DFT results

Within MACE-MPA-0 (machine-learned potential), hexagonal V2MoCrN4 (P-6m2) is found to have a formation energy of -0.70 eV/atom. Within r²SCAN, monoclinic Ag3BiSe4 (C2/m) is found to have a formation energy of -0.19 eV/atom. cubic magnesium polonide (F-43m) was studied in r²SCAN, where its formation energy equals -0.78 eV/atom. trigonal W2RuPd2Si4 (P3m1) was studied in PBEsol, where its formation energy equals -0.03 eV/atom. orthorhombic disodium tellurate (Cmcm) was studied in PBEsol, where its formation energy equals -1.38 eV/atom. When Na2TeO4 (phase not stated) is measured, the formation enthalpy is -1270.7 kJ/mol (298 K). tetragonal CrFe5Al2 (I4/mmm) was studied in LDA, where its formation energy equals -0.25 eV/atom. Within PBEsol, cubic Ca2AlNbO6 (Fm-3m) is found to have a formation energy of -3.09 eV/atom. Sb8S9 (R-3m) was studied in r2SCAN+D3(BJ), where its formation energy equals -0.26 eV/atom. Within OFR2, trigonal CsRbPdC2 (P3m1) is found to have a formation energy of -0.02 eV/atom. orthorhombic Ga5P2AsSb2 (Imm2) was studied in r2SCAN+D3(BJ), where its formation energy equals -0.31 eV/atom. cubic Ca2ZnGe (Fm-3m) was studied in RPA@r2SCAN (remark: doubtful: it includes the strain energy of another functional's geometry), where its formation energy equals -0.42 eV/atom. Within MACE-MPA-0 (machine-learned potential), ZrSnPtTe6 (Cm) is found to have a formation energy of -0.46 eV/atom. tetragonal TaTiCo6 (I4mm) was studied in PBEsol, where its formation energy equals -0.23 eV/atom. orthorhombic Ga5AlP4Sb2 (Pmm2) was studied in r²SCAN, where its formation energy equals -0.40 eV/atom. hexagonal MoCu5 (P-62m) was studied in PBEsol, where its formation energy equals 0.21 eV/atom. Within r²SCAN, orthorhombic HfTa3Zr4 (Cmmm) is found to have a formation energy of 0.19 eV/atom. rhombohedral LuAuO2 (R-3m) was studied in PBEsol, where its formation energy equals -2.25 eV/atom. Within PBEsol, cubic aluminum antimonide (Pa-3) is found to have a formation energy of -0.03 eV/atom. Experiment gives AlSb (cubic, F-43m) a formation enthalpy of -50.2 kJ/mol (298 K). Ta7Pd6 (R-3m) was studied in r²SCAN (remark: doubtful: it includes the strain energy of another functional's geometry), where its formation energy equals -0.19 eV/atom. tetragonal La2PdCu (P4/mmm) was studied in r²SCAN, where its formation energy equals -0.45 eV/atom. Within PBEsol, L21 MnCo2Sn is found to have a formation energy of -0.11 eV/atom. Experimentally, it has a formation enthalpy of -62.41 kJ/mol (powder, 298 K, high-temperature direct synthesis calorimetry). BaCa2Zn2MgCd (R3m) was studied in SG4, where its formation energy equals -0.10 eV/atom. Within r²SCAN, trigonal Lu9Al3O2 (P-3m1) (remark: doubtful: it includes the strain energy of another functional's geometry) is found to have a formation energy of -1.06 eV/atom. Within LDA, Si3O4 (Pbam) (remark: doubtful: it includes the strain energy of another functional's geometry) is found to have a formation energy of -2.31 eV/atom.